First-principles data

compound & symmetry & system & method & remark & result & measured \\
\hline
ordered CdS$_{0.5}$Se$_{0.5}$ & R$\bar{3}$m & (11$\bar{2}$0) facet, 6.0 Å thick & DFT-PBE & - & work function φ 5.0 eV & - \\
palladium indium antimonide Pd$_{2}$InSb & Pmn2$_{1}$ & (100) facet, 3.9 Å thick & DFT-r2SCAN & - & mean density of states in a window of roughly ±0.2 eV centred on E$_{F}$ 0.654 states/eV per atom & - \\
rutile germanium dioxide & - & - & DFT-PBE & - & calculated smallest direct gap 1.536 eV & band gap 4.68 eV (rutile, 10 K, optical absorption) \\
A-type Y2O3 & P-3m1 & (11-20) surface, 3.7 Å film & WC & doubtful: it includes the strain energy of another functional's geometry & E$_{surf}$ 1.3 J m⁻² & Y2O3 (cubic, Ia-3): mean surface energy 1.66 J/m² (surface enthalpy) \\
B1 zinc oxide & - & - & DFT-PBE & - & average volume per atom 10 A^3/atom & ZnO (P63mc): volume 11.90 Å³/atom (293 K, diffraction) \\
phenacite-type germanium nitride & - & (0001) facet, 4.6 Å thick & DFT-PBEsol & - & ionisation energy 6.1 eV & - \\
hexagonal close-packed silver & - & (0001) facet, 4.7 Å thick & vdW-DF-C09 & - & E$_{surf}$ 1.3 J m⁻² & Ag (Fm-3m): mean surface energy 1.14 J/m² \\
S5 Se1 Zn6 & P3m1 & substitutional P impurity at the S site (PS) (site 1 of 5), 6.67% P doping & DFT-HSE06 & doubtful & calculated maximum gap around the Fermi energy 2.808 eV; M$_{tot}$ per cell 0.000 Bohr magnetons; largest local spin magnetic moment μ$_{spin}$ 0.015 Bohr magnetons & - \\
ilmenite cadmium titanate & R$\bar{3}$ & - & DFT-r2SCAN & - & formation energy from the elements -2.6 eV per atom & formation enthalpy -1231 kJ/mol (298 K, Barin's thermochemical tables) \\
intermetallic Ti$_{2}$CuAl$_{3}$ & Cm & - & SevenNet-0 (machine-learned potential) & without LO-TO splitting & ω$_{max}$(Γ) 309 cm^-1 & - \\
1T-TiSe2 & P-3m1 & neutral Li interstitial, under -3.6% of biaxial strain in the (0001) plane, 27-atom cell, Ti-rich & MACE-MPA-0 (machine-learned potential) & doubtful: it includes the strain energy of another functional's geometry & formation energy E$_{f}$ -1.3 eV & - \\
indium gallium aluminum antimonide InGaAlSb$_{3}$ & P3m1 & (11$\bar{2}$0) facet, 6.6 Å thick & DFT-PBEsol & - & E$_{surf}$ 0.5 J m⁻² & - \\